{"formula": "3R-molybdenum disulfide", "case": "at 1 gigapascals", "xc": "HSE06+D3(BJ)", "computed minimum direct band gap [eV]": 2.406}
{"formula": "Pb5Se4Te", "sg": "R-3m", "case": "at 4 GPa", "xc": "optB88-vdW", "computed minimum direct band gap [eV]": 0.299}
{"formula": "ScGaCO", "sg": "R-3m", "xc": "DFT (PBEsol)", "computed minimum direct band gap [eV]": 1.346}
{"formula": "rhombohedral lanthanum gallate", "sg": "No. 167", "xc": "DFT-LDA", "computed minimum direct band gap [eV]": 4.113, "experiment": "LaGaO3 (Pnma): band gap = 4.4 eV"}